* cubic Li2O (Fm-3m, #225), Re-on-Li substitution, 2.5% Re: LDA (remark: doubtful) calculated widest gap near the Fermi level 1.628 eV; vs measured: undoped Li2O (Fm-3m): optical gap 6.6 eV (optical absorption)
* tetragonal SrHfO3 (I4/mcm), Ta substituting for Hf, 25% Ta: r2SCANh calculated gap between filled and empty levels 0.000 eV
* MgCuAs, (11-20) film, about 8 Å thick (on the ordered crystal's own axes), with Hg for the outermost Mg: r2SCAN electron affinity 4.39 eV
* tetragonal GaPtBa (P4/nmm, #129): r2SCAN formation energy -0.80 eV per atom